Computed values

## 4H-germanium, [11-20], [1-100] shear strain component = +3%
Tersoff (force field) results
ΔE vs. the undeformed cell: 3.711 meV/atom
shear component of the stress tensor: 1.743 GPa

## CoPtCu5 (No. 160)
r2SCAN results
volume per atom: 12.2 Å³ per atom

## BaAg2GeSe3S (No. 8)
r2SCAN results
volume per atom: 26.1 Å³ per atom

## Sc3CoGaAl2SnGe (Ima2)
PET-OMat-S (machine-learned potential) results
remark: without LO-TO splitting
highest-frequency Γ mode without LO–TO splitting: 351 1/cm

## C2N2O6Se2 (No. 15)
r2SCAN+D3(BJ) results
theoretical E_gap: 3.47 eV

## RbBiSTe (No. 160)
RPA@r2SCAN results
remark: doubtful: it includes the strain energy of another functional's geometry
E_f: -0.82 eV/atom

## La4Ga3 (No. 148)
PET-OMAD-S (machine-learned potential) results
elastic constant C44: 13.30 GPa
Voigt-Reuss-Hill Poisson ratio ν_VRH: 0.350
polycrystalline longitudinal elastic wave velocity vl: 3.315 km/s
transverse elastic wave velocity in the polycrystal: 1.591 km/s
Debye temperature from elastic wave velocities: 179.8 K

## bismuth selenoiodide (BiSeI) (No. 11), ε_biax = -1% in the (100) plane
r2SCAN+D3(BJ) results
theoretical E_gap: 1.67 eV
measured: unstrained BiSeI (SbSI type, Pnma): band gap 1.32 eV

## Ru2Sb3 (No. 167)
HSE06 results
theoretical E_gap: 0.00 eV

## Na2Li2TiS2O2 (No. 12), at 16 GPa
PBEsol results
volume per atom: 11.3 Å³ per atom

## ZrSn2S4Se2 (No. 12)
HSE06 results
theoretical minimum vertical band gap: 1.352 eV

## MnFeGe (No. 59)
PBEsol+SOC results
N(E) within ~0.2 eV of EF: 0.594 states/eV per atom
largest single-site spin moment (m_max): 2.716 μ_B
largest single-atom μ_orb (magnitude): 0.059 μ_B

## Ti2SnPtS8 (No. 156), ε_biax = -1.6% in the (0001) plane
r2SCAN+rVV10 results
theoretical minimum vertical band gap: 0.711 eV

## Pb5HgSSe5 (No. 146)
r2SCAN results
E_f: -0.48 eV/atom

## MoRh6Ga (No. 123), +2.4% axial strain in the [100] direction
r2SCAN results
remark: doubtful
ΔE vs. the undeformed cell: 8.689 meV/atom

## WCo4Ir4 (No. 8)
r2SCAN results
net spin moment: 0.87 Bohr magnetons per atom

## InB4P3Sb2 (R3m)
HSE06 results
remark: doubtful: it includes the strain energy of another functional's geometry
E_f: 0.13 eV/atom

## arsenic triselenide (As2Se3), ultrathin sheet, under an in-plane biaxial strain of -1.2%
r2SCAN results
ΔE vs. the undeformed cell: 1.801 meV/atom
avg. in-plane σ2D (tension > 0): -0.625 N/m

## SrSnS3 (Pm-3m), at 12 GPa
r2SCAN+SOC results
N(E) within ~0.2 eV of EF: 0.297 states/eV per atom

## orthorhombic Ti3Sn, [100], [010] shear strain component = +2.25%
PET-MAD-S 1.6 (machine-learned potential) results
remark: doubtful: this method may have relaxed the cell to another structure than the given one
ΔE vs. the undeformed cell: 0.147 meV/atom
shear component of the stress tensor: -0.011 GPa

## MnPdGa2 (P4/mmm)
PBEsol+SOC results
remark: not the ground state
N(E) within ~0.2 eV of EF: 0.445 states/eV per atom
largest single-site spin moment (m_max): 2.206 μ_B
largest single-atom μ_orb (magnitude): 0.019 μ_B

## PSeCl (No. 11)
rev-vdW-DF2 results
k (193 nm): 1.862

## ZrRu2N (No. 129)
LDA results
net spin moment: 0.00 Bohr magnetons per atom

## SiO2 (P21/c), -1% biaxial strain in the (001) plane
PBEsol0 results
theoretical minimum vertical band gap: 8.265 eV
measured: unstrained SiO2 (P42/mnm): optical gap 8.75 eV (single crystal, 290 K, optical absorption threshold)

## ordered Ag2In0.5Ga0.5 (No. 63), ε_biax = -1.5% in the (100) plane
PBEsol results
volume per atom: 17.2 Å³ per atom

## K2TeBr4I2 (No. 12), ε_biax = -3% in the (010) plane
HSE06 results
a-axis lattice constant: 13.26 Å
unit-cell edge length b: 8.008 Å
c: 7.791 Å
crystallographic density Dx: 3.771 g/cc
average nearest-neighbor distance ⟨dNN⟩: 2.911 Å
minimum first-shell coordination distance d_min of Te: 2.706 Å

## Heusler MnCo2Ge, (001) plane strained biaxially by +1.6%, remaining dimensions unchanged
BLYP results
N(E) within ~0.2 eV of EF: 0.394 states/eV per atom
average vF: 4.557 10⁵ m/s
spin polarisation near the Fermi level: 71.26 %
largest single-site spin moment (m_max): 3.088 μ_B
ΔE vs. the undeformed cell: 7.111 meV/atom
mean in-plane stress σ∥ (positive = tensile): 5.323 GPa
measured: unstrained MnCo2Ge (Fm-3m): ordered moment 3.25 μB (for Mn, XMCD)

## Mo3Al2 (No. 127)
SOGGA11 results
volume per atom: 15.3 Å³ per atom

## Ni6CuAgIn4 (No. 139)
BEEF-vdW results
theoretical E_gap: 0.00 eV

## Mn5Fe4Ni (No. 123)
PBEsol results
crystallographic density Dx: 8.502 g/cc
average nearest-neighbor distance ⟨dNN⟩: 2.408 Å
a-axis lattice constant: 2.789 Å
c: 13.98 Å
⟨d⟩ from the Ni site to its 14 NNs: 2.611 Å

## MgAg2SiSe4 (No. 121)
r2SCAN results
CBM effective mass: 0.17 m0

## FeCo5Ga2 (No. 139)
r2SCAN results
net spin moment: 1.33 Bohr magnetons per atom